Calculated properties

* Ba2S3 [I41md, No. 109], hole carriers: r²SCAN + SOC Seebeck coefficient α for a doping density of 1e+18/cm³ at 600 K 697 μV/K, Seebeck coefficient α for a doping density of 1e+19/cm³ at 600 K 498 μV/K, Seebeck coefficient α for a doping density of 1e+20/cm³ at 600 K 300 μV/K, Seebeck coefficient α for a doping density of 1e+21/cm³ at 600 K 106 μV/K
* Ti2Sn3O10 [Cmm2]: r²SCAN static dielectric constant 88.8
* potassium europium double molybdate (KEuMo2O8) [P-1, No. 2]: r²SCAN vibrational free energy F_vib at T = 50 K 66 meV/atom, vibrational free energy F_vib at T = 100 K 64 meV/atom, vibrational free energy F_vib at T = 200 K 52 meV/atom, vibrational free energy F_vib at T = 298 K 32 meV/atom, vibrational free energy F_vib at T = 600 K -65 meV/atom, vibrational free energy F_vib at T = 1000 K -248 meV/atom
* aluminum monoxycarbide (Al2CO) [Pna21, No. 33]: r²SCAN (remark: signs depend on the cell's orientation) piezoelectric constant d15 -0.7 pC/N, piezoelectric constant d24 -3.0 pC/N, piezoelectric constant d31 -2.5 pC/N, piezoelectric constant d32 -2.4 pC/N, piezoelectric constant d33 7.0 pC/N
* ZrSe2S [P21/m], holes: HSE06 + SOC Seebeck coefficient α for a doping density of 1e+18/cm³ at 300 K 652 μV/K, Seebeck coefficient α for a doping density of 1e+19/cm³ at 300 K 454 μV/K, Seebeck coefficient α for a doping density of 1e+20/cm³ at 300 K 258 μV/K, Seebeck coefficient α for a doping density of 1e+21/cm³ at 300 K 91 μV/K
* Ti4VRh3 [I4/mmm, No. 139]: r²SCAN critical temperature for superconductivity with Coulomb parameter μ* = 0.10 0.00 K, critical temperature for superconductivity with Coulomb parameter μ* = 0.16 0.00 K
* PbAl(OH)2F3 [P-1]: r²SCAN+rVV10 ΔE_f -2.47 eV per atom
* BaAl4S7 [Pmn21, No. 31]: r²SCAN piezoelectric stress coefficient e_33 maximized over crystal orientation 0.36 C/m², max. longitudinal piezo coefficient d 5.8 pC/N, maximum shear piezoelectric coefficient d 11.2 pC/N, absolute value of the hydrostatic piezoelectric charge coefficient 0.4 pC/N, maximum longitudinal piezoelectric voltage coefficient 44.4 mV m/N, highest thickness coupling coefficient k_t² 1.3 %
* Hf2Pd2InSb [I-42d, No. 122]: r²SCAN elastic constant C11 198 GPa, elastic constant C12 99.5 GPa, elastic constant C13 99.5 GPa, elastic constant C33 193 GPa, elastic constant C44 69.7 GPa, elastic constant C66 69.3 GPa
* zinc oxysulfate (Zn3O(SO4)2) [Cmcm, No. 63]: r²SCAN (remark: has imaginary modes; without LO-TO splitting) ω_max(Γ) 1204 cm⁻¹
* C3H5LiO2 [P21/c]: r²SCAN+rVV10 (remark: without LO-TO splitting) ω_max(Γ) 3112 cm⁻¹
* MnSbO [P4/nmm, No. 129]: r²SCAN+rVV10 ΔE_f -1.15 eV per atom
* Li2B2O4(OH)4 [P21/c, No. 14]: r²SCAN+rVV10 cell volume per atom 8.3 Å3/atom; vs lab value: volume 8.73 Å³/atom (diffraction)
* cadmium telluromolybdate (CdMoTeO6) [P-421m, No. 113]: r²SCAN and r²SCAN+rVV10 largest component of the Pockels tensor 4.87 pm/V, maximum n³r 44.6 pm/V, max. EO figure of merit n³r/ε_r (ε_r parallel to the field) 2.91 pm/V
* Cr2(CN2)3 [R-3c]: r²SCAN thermal expansion coefficient along the a axis at 300 K 8.2 ppm/°C, thermal expansion coefficient along the b axis at 300 K 8.2 ppm/°C, linear thermal expansion coefficient along the c axis at 300 K -2.4 ppm/°C
* SrAg2SnSe2S2 [C2, No. 5]: r²SCAN+rVV10 and r²SCAN (remark: signs depend on the cell's orientation) piezoelectric tensor component e34 0.02 C/m², piezoelectric tensor component e36 -0.14 C/m²